{"compound": "Ge2 Pb1 Se2 Te1", "space_group": "No. 8", "method": "MACE-MPA-0 (machine-learned potential)", "average volume per atom [A^3/atom]": 27.4}
{"compound": "Nb1 Sb1 Zr2", "space_group": "No. 123", "method": "r²SCAN+SOC", "average volume per atom [A^3/atom]": 21.1}
{"compound": "Cu3Au-type NbIr3", "method": "DFT-PBEsol", "average volume per atom [A^3/atom]": 14.6, "expt.": "volume 14.72 Å³/atom (diffraction)"}
{"compound": "S3 Se1 Ti5", "space_group": "No. 8", "method": "PET-OMAD-S (machine-learned potential)", "average volume per atom [A^3/atom]": 16.3}